DFT results

Within r2SCAN+rVV10, W3SSe5 (space group #156) is found to have an average volume per atom of 20.3 Å^3/atom. Rb2NbSeI2Br3 (space group Fmm2) was studied in DFT-HSE06 (remark: without LO-TO splitting), where its highest optical phonon frequency at Γ equals 357 cm-1. Within DFT-PBEsol, ordered InTe0.5S0.5 (space group #31) (+2.4% uniaxial strain along [001], other dimensions held) is found to have an average nearest-neighbor distance of 2.650 Å, a shortest In nearest-neighbour distance of 2.568 Å and a maximum distance from In to its first-shell neighbors of 2.885 Å. K2CaCd2Te4 (space group #12) was studied in DFT-r2SCAN, where its average volume per atom equals 35.2 Å^3/atom. YCu4Si2 (space group #139) was studied in WC (remark: doubtful: it includes the strain energy of another functional's geometry), where its enthalpy of formation equals -0.21 eV atom⁻¹. MgCd2AsClI2 (space group #6) was studied in r2SCAN+D3(BJ) (remark: doubtful: it includes the strain energy of another functional's geometry), where its enthalpy of formation equals -0.93 eV atom⁻¹. Within CAM-B3LYP, PbAt2 (space group P63mc) is found to have a calculated E_g^dir of 4.532 eV. LaPd3Si (space group P4mm) was studied in DFT-HSE06 (remark: doubtful: it includes the strain energy of another functional's geometry), where its enthalpy of formation equals -1.04 eV atom⁻¹. Within MS-B86bl, SrIr2O6 (space group P-31m) is found to have an average volume per atom of 14.5 Å^3/atom. Within SCAN+rVV10, Gd2BiO2 (space group I4/mmm) (-1% biaxial strain in the (001) plane) is found to have a density of states within about 0.2 eV of the Fermi energy of 0.118 states/eV per atom, a spin polarization ratio near the Fermi energy of -2.81 % and a largest local magnetic moment (spin contribution) of 6.839 μ_B. ordered Cd0.6Zn0.4Se0.2S0.6Te0.2 (space group #8) was studied in optB88-vdW (remark: doubtful: the gap is so narrow that the bands may be inverted), where its electron effective mass equals 0.07 m0. CoNiCu10 (space group #12) was studied in SevenNet-l3i5 (machine-learned potential), where its Hill shear modulus equals 48.68 GPa, its aggregate Young's modulus Y (VRH) equals 133.5 GPa, its frequency of the highest optical mode at Γ in the computed cell equals 275.4 cm-1, its ΔE_mix vs. C2/m NiCu5 and C2/m CoCu5 equals -3.344 meV atom⁻¹, its VRH Poisson's ratio equals 0.371 and its speed of sound (longitudinal, polycrystalline) equals 5.153 km/s. Pt2B (space group #194) (+3.38% shear strain between [0001] and [11-20]) was studied in DFT-r2SCAN, where its density of states within about 0.2 eV of the Fermi energy equals 0.543 states/eV per atom, its energy relative to the unstrained structure equals -1.243 meV atom⁻¹ and its stress in shear equals -0.636 GPa. ordered Mg0.75Zn0.25O (space group #187) was studied in PET-MAD-S 1.6 (machine-learned potential), where its average volume per atom equals 11.1 Å^3/atom. Be2CuScTe4 (space group #121) was studied in PET-OMat-S (machine-learned potential), where its incompressibility equals 49 GPa. CsZnCdBO3Cl2 (space group R3) was studied in DFT-r2SCAN, where its electron effective mass equals 0.54 m0. Fr2AgBiBr6 (space group #225) was studied in DFT-r2SCAN, where its average volume per atom equals 36.9 Å^3/atom. Within SevenNet-0 (machine-learned potential), Ag2PbSnS2Se2 (space group #5) is found to have an enthalpy of formation of -0.30 eV atom⁻¹. Within DFT-HSE06, YNi2Si2 (space group #139) (+2% biaxial strain in the (110) plane, other dimensions held) is found to have a lowest Γ-point phonon frequency excluding acoustic modes (imaginary reported as negative) of 119.6 cm-1. Ta5TiN6 (space group #44) was studied in DFT-r2SCAN, where its enthalpy of formation equals -1.42 eV atom⁻¹. Within DFT-r2SCAN, Nb3CuN (space group #221) (on the lattice of Nb3AuN) is found to have a calculated E_gap of 0.00 eV. SrCaSF2 (space group #107) (1 + 1 superlattice) was studied in r2SCAN+D4, where its relative permittivity ε_r (electronic contribution, averaged over directions) equals 3.514, its direction-averaged n(0) equals 1.874 and its birefringence Δn (n_e − n_o) equals -0.135. Within DFT-r2SCAN, AgCd2InS4 (space group #121) is found to have a calculated E_g^dir of 1.113 eV. As measured, V2O5 (Pmmn) has a volume of 12.80 Å³/atom (292 K, diffraction). beta-V2O5 (space group P21/m) was studied in r2SCAN+D3(BJ)-ATM, where its average volume per atom equals 11.3 Å^3/atom.